PBEsol gives orthorhombic Nb$_3$Mo$_2$Co (space group Cmmm) a volume of 15.5 Å³ per atom. MACE-MPA-0 (machine-learned potential) predicts that tetragonal CdZn$_3$Te$_4$ (space group P$\bar{4}$m2) has a shear modulus (Hill average) of 17.53 GPa, a Young's modulus (Hill average) of 46.28 GPa, an elastic constant C11 of 71.49 GPa, an elastic constant C12 of 19.63 GPa, an elastic constant C13 of 36.02 GPa and an elastic constant C33 of 58.75 GPa. LDA predicts that tetragonal Ti$_2$MoPt (space group P4/mmm) has a density of states within about 0.2 eV of the Fermi level of 0.677 states/eV per atom. PET-MAD-S 1.6 (machine-learned potential) predicts that CdTiSeO6 (space group P-31c) (remark: without LO-TO splitting) has a highest zone-center phonon frequency of 733 cm⁻¹. PBEsol+DMFT predicts that monoclinic Ni$_3$Ag$_2$In (space group C2) (at 5 GPa) has a largest lasting moment of a d shell in the paramagnet of 0.230 μB, a largest instantaneous moment of a d shell of 0.987 μB and a mass enhancement of the quasiparticles of 1.849. r2SCAN gives tetragonal BaMn$_2$Si$_2$ (space group I4/mmm) (remark: doubtful: it relaxed to a cell whose proportions differ from the given one's by over 8%; without LO-TO splitting) a highest zone-center phonon frequency of 283 cm⁻¹. PET-OMAD-S (machine-learned potential) predicts that orthorhombic LaTaO$_4$ (space group Pbca) (+1.2% equibiaxial strain in (001)) (remark: doubtful) has a volume of 14.2 Å³ per atom. Experiment gives unstrained LaTaO4 (Pbca) a volume of 13.66 Å³/atom (diffraction). HSE06 gives tetragonal NbPt$_3$ (space group I4/mmm) (+2.4% equibiaxial strain in (001)) a mean Fermi velocity of 6.616 10⁵ m/s. rVV10 predicts that monoclinic C$_5$H$_{12}$N$_2$S (space group P2$_1$/c) (remark: doubtful: two programs disagree under rVV10) has a volume of 8.7 Å³ per atom. Experimentally, it has a volume of 9.82 Å³/atom (293 K, diffraction). PBEsol predicts that monoclinic CsUO$_3$Br (space group P2$_1$/m) (uniaxial strain ε = +2% along [010]) has an energy relative to the unstrained cell of 2.320 meV/atom and a uniaxial stress, positive in tension of 1.561 GPa. LDA predicts that tetragonal SrMnP (space group P4/nmm) (at 4.5 GPa) has a density of states within about 0.2 eV of the Fermi level of 0.700 states/eV per atom, a spin polarisation near the Fermi level of -34.65 % and a largest spin moment on one atom of 1.398 μB. PBEsol predicts that tetragonal YFe$_2$Ge$_2$ (space group I4/mmm) (remark: doubtful) has a net magnetic moment of 0.21 μB per atom. r2SCAN+SOC gives BaCaRuAlO6 (space group F-43m) (remark: not the ground state) a net magnetic moment of 0.30 μB per atom. revTPSS predicts that tetragonal CrPt$_6$Tl (space group P4/mmm) has a formation energy of -0.15 eV per atom. HSE06 predicts that monoclinic Cs$_2$RbKCd$_4$P$_4$ (space group C2/m) (-2% equibiaxial strain in (010)) has a calculated smallest direct gap of 1.016 eV. HSE03 gives monoclinic Ag$_5$Au$_3$ (space group P2/m) a calculated band gap of 0.00 eV. HSE06+D3(BJ) predicts that monoclinic C$_2$H$_6$Se$_6$ (space group P2$_1$/c) has a volume of 18.0 Å³ per atom. PBEsol predicts that tetragonal Mo$_2$WGe$_2$ (space group P4/mbm) has a formation energy of 0.11 eV per atom. HSE06 predicts that tetragonal Ca$_2$Cu$_2$CoO$_2$S$_2$ (space group I4/mmm) has a largest spin moment on one atom of 0.925 μB. rev-vdW-DF2 gives BiSeBr (space group P21/m) (on the lattice of BiSeI) an onset of strong absorption (10 per μm) of 2.297 eV, a reflectance at 589 nm of 33.79 %, a refractive index at 589 nm of 3.766, an extinction coefficient at 589 nm of 0.193, a refractive index at 193 nm of 0.535 and an extinction coefficient at 193 nm of 0.781. CHGNet 0.3.0 (machine-learned potential) gives monoclinic Na$_2$AuCoO$_4$ (space group Pm) (+2% equibiaxial strain in (100)) a volume of 15.2 Å³ per atom. HSE06 gives trigonal Co$_6$PtGe$_4$ (space group P3m1) (+3% equibiaxial strain in (0001)) (remark: doubtful: this method may have relaxed the cell to another structure than the given one) a volume of 14.2 Å³ per atom. HISS gives tetragonal Pt$_4$AuNi$_5$ (space group P4/mmm) (FM) a net magnetic moment of 0.73 μB per atom. r2SCAN gives tetragonal ZrTiGe$_2$O$_8$ (space group I$\bar{4}$) (-1.2% equibiaxial strain in (001)) a volume of 9.9 Å³ per atom. WC predicts that rhombohedral AgInSeTe (space group R3m) ((0001)-plane biaxial strain: +2.4%, cell clamped out of plane) (remark: doubtful) has a mean Fermi velocity of 3.034 10⁵ m/s. EAM (force field) gives tetragonal Ag$_3$Cu$_4$ (space group I4/mmm) (remark: doubtful: it relaxed to a cell whose proportions differ from the given one's by over 8%; without LO-TO splitting) a highest zone-center phonon frequency of 243 cm⁻¹. SevenNet-0 (machine-learned potential) gives Pd10SeS7 (space group P1) a formation energy of -0.31 eV per atom. PET-MAD-S 1.6 (machine-learned potential) predicts that rhombohedral Au$_2$AgIn$_2$Sn (space group R3m) (-3.6% equibiaxial strain in (0001)) has a volume of 22.4 Å³ per atom. SevenNet-l3i5 (machine-learned potential) predicts that Rh2CoGe (space group I4/mmm) has a formation energy of -0.26 eV per atom. PET-OMat-S (machine-learned potential) predicts that orthorhombic MgIrSn$_2$ (space group Cmcm) (uniaxial strain ε = -1.5% along [001]) has a volume of 20.8 Å³ per atom. r2SCAN predicts that rhombohedral PdCo$_2$RhO$_6$ (space group R3) (ordered, space group R3, 25% unlike pairs) has a calculated band gap of 0.00 eV. r2SCAN predicts that Ru2CoNiAl4 (space group P4/mmm) (P4/mmm order with 33% unlike pairs) has a lattice constant a of 4.163 Å, a lattice constant c of 5.754 Å, a density of 7.122 g/cm³ and a mean distance to the nearest neighbour of 2.525 Å.